formula & symmetry & case & method & remark & result & lab value \\
\hline
SrCu3Mn4O12 & Im-3 & - & r2SCAN & - & maximum local spin moment 3.390 μB & - \\
rhombohedral CdY₂P₂Br₂ & R3m, no. 160 & - & r2SCAN & - & E_f -1.38 eV per atom & - \\
tetragonal Co₂WMoTa₄ & P4/mmm, no. 123 & under biaxial strain of +2.25% in the (110) plane & CHGNet 0.3.0 (machine-learned potential) & - & V/N 16.1 Å³/atom & - \\
monoclinic ordered In₀.₅Ga₁.₅O₃ & Cm, no. 8 & uniaxially strained by -3% along [001], zero transverse strain & PBE & - & strain energy 8.895 meV atom⁻¹; uniaxial stress (tension positive) -7.703 GPa & - \\
Cd2SeTe & P4/nmm & started as Pmn21 & rev-vdW-DF2 & - & calculated band gap E_g 0.00 eV & - \\
rhombohedral NiRu₃Y₂ & R3̄m, no. 166 & under biaxial strain of +3% in the (112̄0) plane & PBEsol & - & near-Fermi-level density of states (DOS, window half-width ≈ 0.2 eV) 0.820 states/eV per atom; strain energy 17.91 meV atom⁻¹; mean in-plane normal stress in the tension-positive convention 5.591 GPa & - \\
fcc Mg & - & - & PBEsol & - & near-Fermi-level density of states (DOS, window half-width ≈ 0.2 eV) 0.471 states/eV per atom; VRH shear modulus G 15.35 GPa; aggregate Young's modulus Y (VRH) 40.41 GPa; Poisson's ratio (Voigt–Reuss–Hill average) 0.317; speed of sound (longitudinal, polycrystalline) 5.672 km s⁻¹; polycrystalline shear wave velocity 2.938 km s⁻¹ & Mg (P63/mmc): shear modulus = 17.3 GPa (single crystal, Hill average of measured single-crystal constants), longitudinal speed of sound = 5.7 km/s (298 K); Mg (hcp, P63/mmc): Young's modulus = 44.8 GPa; Mg (phase not stated): Poisson's ratio = 0.279 (80 K), transverse speed of sound = 3.05 km/s (polycrystal, drawn and annealed) \\
trigonal Sc₄GeTe₇ & P3̄m1, no. 164 & - & LDA & - & calculated minimum direct band gap 1.029 eV & - \\
orthorhombic ordered NbAs₀.₂₅P₀.₇₅ & Pmm2, no. 25 & -1.5% uniaxial deformation along [010] & PBEsol & doubtful & near-Fermi-level density of states (DOS, window half-width ≈ 0.2 eV) 0.139 states/eV per atom & - \\
hexagonal SnC & P6₃mc, no. 186 & pressurized to 4 GPa & HSE06@PBE & - & calculated band gap E_g 1.89 eV & - \\
Ni2NBr & P3m1 & at 10 GPa & PBEsol & - & unit cell dimension a 3.168 Å; unit cell dimension c 5.890 Å; ρ_calc 6.854 g/cm3; mean NN distance 1.929 Å; distance from nitrogen to the closest atom in its first coordination shell 1.732 Å; longest N bond length in the first coordination shell 1.833 Å & - \\
orthorhombic PtCo₂Fe & Pmm2, no. 25 & - & MACE-MPA-0 (machine-learned potential) & - & compression modulus 192 GPa & - \\
orthorhombic Ni₃CoSi₄ & Pmc2₁, no. 26 & under biaxial strain of +0.8% in the (001) plane & PBE & - & calculated band gap E_g 0.00 eV & - \\
hexagonal WP & P6̄m2, no. 187 & - & LAK & - & near-Fermi-level density of states (DOS, window half-width ≈ 0.2 eV) 0.364 states/eV per atom; average Fermi velocity 6.977 10⁵ m/s & - \\
rhombohedral Ga₃In₂NAs₄ & R3m, no. 160 & - & SevenNet-l3i5+D3(BJ) (machine-learned potential) & - & compression modulus 59 GPa & - \\
LiRh2As & Fm-3m & - & optB88-vdW & - & near-Fermi-level density of states (DOS, window half-width ≈ 0.2 eV) 0.616 states/eV per atom; average Fermi velocity 2.521 10⁵ m/s & - \\
tetragonal Hf₂LaNaO₆ & I4̄2m, no. 121 & under biaxial strain of -2% in the (110) plane & SevenNet-0 (machine-learned potential) & - & strain energy 12.44 meV atom⁻¹; mean in-plane normal stress in the tension-positive convention -7.656 GPa & - \\
cubic TiGeO₄ & F4̄3m, no. 216 & - & PBE & - & lowest q = 0 optical phonon frequency ν_opt (minus sign if imaginary) -59.65 cm^-1; average ε_∞ 2.655 & - \\
orthorhombic InAl₂N₃ & Cmc2₁, no. 36 & under biaxial strain of +3% in the (001) plane & PBE & without LO-TO splitting & maximum zone-center phonon frequency (no LO-TO splitting) 664 cm^-1 & - \\
tetragonal Cu₂NiCo & P4mm, no. 99 & - & SCAN & - & calculated band gap E_g 0.00 eV & - \\
Hg4SeTe2S & P1 & - & optB88-vdW & doubtful: it includes the strain energy of another functional's geometry & energy measured from that of the Pm ordering with an unlike-pair fraction of 46% 4.025 meV atom⁻¹ & - \\
cubic CrLi₃S₄ & P4̄3m, no. 215 & - & r2SCAN & - & C44 2.80 GPa; maximum local spin moment 1.062 μB; Poisson's ratio (Voigt–Reuss–Hill average) 0.302 & - \\
trigonal SnCdCu₂O₄ & P3̄m1, no. 164 & under biaxial strain of +1% in the (101̄0) plane & PBE & - & near-Fermi-level density of states (DOS, window half-width ≈ 0.2 eV) 0.407 states/eV per atom; spin polarization ratio near the Fermi energy -55.48 %; maximum local spin moment 0.223 μB & - \\
SnGeSi2O8 & Cmm2 & -1% biaxial strain in the (001) plane & PBE & - & calculated band gap E_g 1.93 eV & - \\